At the r2SCAN+SOC level, a (11-20)-oriented surface of AuInSn in No. 166 (4.7 Å film) (remark: doubtful) shows an average DOS within approximately ±0.2 eV of the Fermi level of 0.453 states/eV per atom.
According to GGA-PBE, a neutral Hf vacancy (V<sub>Hf</sub>) in hafnium(III) nitride in No. 194 (36-atom cell) has an average DOS within approximately ±0.4 eV of the Fermi level of 0.240 states/eV per atom.
According to GGA-PBE, a neutral Te vacancy (V<sub>Te</sub>) (6-fold site) in a sheet of diantimony tritelluride (under -2% of biaxial strain in its plane, 45-atom cell) has a work function φ of 4.25 eV.
According to r²SCAN, a neutral In-on-Au antisite defect (In<sub>Au</sub>) in RbAu<sub>4</sub>In<sub>2</sub> in No. 140 (28-atom cell, from the pure elements) has a formation energy of 0.04 eV.
According to GGA-PBEsol, a neutral Ga-on-As antisite defect (Ga<sub>As</sub>) in Ga<sub>3</sub>PAsSb in No. 156 (24-atom cell) has an average DOS within approximately ±0.4 eV of the Fermi level of 0.207 states/eV per atom.
According to LDA, a (0001)-oriented surface of β-trisilicon tetranitride in No. 176 (5.9 Å film) (remark: doubtful: it includes the strain energy of another functional's geometry) has a surface formation energy of 2.97 J/m^2. In experiments on Si3N4 (phase not stated), the mean surface energy is 1.8 J/m² (clean powder surface).
According to rVV10, Sb substituting for Se (site 1 of 6) in PdTaNbSe6 in Cm (1 in 30) has an a-axis lattice constant of 12.65 Å, a unit-cell parameter b of 3.422 Å, a unit-cell edge length c of 10.70 Å, an average distance from the impurity site to the 3 nearest atoms of 2.945 Å and a volume change per atom of 0.393 %.
According to GGA-PBEsol, ordered Cs<sub>0.5</sub>Rb<sub>0.5</sub>H in No. 166 (remark: doubtful) has an effective mass of electrons of 0.46 m_0.
At the GGA-PBE level, the (100) surface of HfO2 in Pca21 (10.4 Å film) shows a calculated E<sub>g</sub> (direct) of 4.119 eV. Experimentally, bulk HfO2 (monoclinic, P21/c) has a smallest direct gap of 5.61 eV (powder, 300 K, diffuse reflectance).
At the LDA level, YAg<sub>4</sub>In in No. 216 (remark: doubtful) shows an average DOS within approximately ±0.4 eV of the Fermi level of 0.143 states/eV per atom.
According to r²SCAN, a sheet of BiSbTe3 has an electron affinity (EA) of 4.39 eV.
At the SevenNet-l3i5 (machine-learned potential) level, the (110) surface of Sc3InAlN5 in I4mm (6.7 Å film) shows a surface formation energy of 0.82 J/m^2.
According to GGA-PBE, a (010)-oriented surface of GaAl<sub>2</sub>P<sub>3</sub> in No. 9 (17.5 Å film) has an ionization potential of 5.60 eV.
According to r²SCAN, In4PAs3 in Cm has an a-axis lattice constant of 14.84 Å, a unit-cell parameter b of 8.566 Å, a unit-cell edge length c of 7.418 Å, a density of 5.343 g cm⁻³, an average nearest-neighbor distance ⟨d<sub>NN</sub>⟩ of 2.600 Å and a lattice angle β of the conventional cell of 109.5 °.
According to r²SCAN, the (110) surface of Si in Ia-3 (9.3 Å film, hydrogen-capped) has an E<sub>surf</sub> with the bulk solid and H<sub>2</sub> molecules as reference states of 0.047 J/m^2.
According to PBE0@PBE, the (100) surface of BAl2P2As in Imm2 (7.3 Å film) has a calculated VBM–CBM gap of 2.41 eV.
According to AM05, a neutral Ge-on-Si antisite defect (Ge<sub>Si</sub>) (next to 3 Ge, 2 Si and 5 W) in WGeSi in No. 42 (27-atom cell, from the pure elements) (remark: doubtful: it includes the strain energy of another functional's geometry) has a formation energy of 0.55 eV.
At the GGA-PBE level, Mn<sub>2</sub>NiZn in No. 123 shows a cell volume per atom of 13.2 Å3/atom.
At the GGA-PBEsol level, the (10-10) surface of TaN in P-62m (12.0 Å film) shows an average DOS within approximately ±0.2 eV of the Fermi level of 0.356 states/eV per atom.
At the PET-OMat-S (machine-learned potential) level, the (100) surface of Sc4AlN5 in C2/m (4.5 Å film) shows a surface formation energy of 3.11 J/m^2.
According to EAM (force field), a (111)-oriented surface of NiTi<sub>2</sub> in No. 225 (16.7 Å film) has a surface formation energy of 1.25 J/m^2.
According to r²SCAN, a Ru substitutional on Co (Ru<sub>Co</sub>) (next to 6 Si and 2 Zr) in Zr<sub>3</sub>Co<sub>2</sub>Ni<sub>2</sub>Si<sub>5</sub> in No. 25 (1 in 4) has a substitutional energy of -0.41 eV.
According to r2SCAN+D3(BJ)-ATM, a (11-20)-oriented surface of InAlSbAs in No. 156 (15.3 Å film) has an electron affinity (EA) of 4.08 eV.
According to GGA-PBEsol, chromium gallium carbide MAX phase in No. 194 has an average DOS within approximately ±0.2 eV of the Fermi level of 0.819 states/eV per atom.
According to HSEsol, a (10-10) film of InSb (about 12 Å thick, with Bi for the outermost Sb) has an ionization potential of 4.46 eV.
According to rSCAN, a sheet of PbSnO<sub>2</sub> has an electron affinity (EA) of 2.06 eV.
At the GGA-PBE level, ordered Sc<sub>0.5</sub>Al<sub>0.5</sub>N in No. 12 shows an enthalpy of formation of -1.45 eV/atom.
According to GGA-PBEsol, ScCu<sub>3</sub>In<sub>2</sub>O<sub>6</sub> in No. 12 has a cell volume per atom of 13.3 Å3/atom.
At the GGA-PBE level, MnFe<sub>2</sub> in No. 164 shows a calculated VBM–CBM gap of 0.00 eV.
According to r2SCANh+D4, a (10-10)-oriented surface of wurtzite zinc monoxide in No. 186 (5.7 Å film) has a calculated E<sub>g</sub> (direct) of 2.552 eV. Experiment gives bulk ZnO (P63mc) a band gap of 3.2 eV (300 K).
According to GGA-PBEsol, a neutral C vacancy (V<sub>C</sub>) (site 1 of 2) in Ti<sub>3</sub>Ta<sub>3</sub>Al<sub>2</sub>C<sub>4</sub> in No. 164 (48-atom cell) has an average DOS within approximately ±0.4 eV of the Fermi level of 0.375 states/eV per atom.
At the MACE-MPA-0 (machine-learned potential) level, an Al substitutional on In (Al<sub>In</sub>) (site 2 of 2) in InGa<sub>2</sub>N<sub>3</sub> in No. 156 (1 in 6) shows a substitutional energy of -3.49 eV.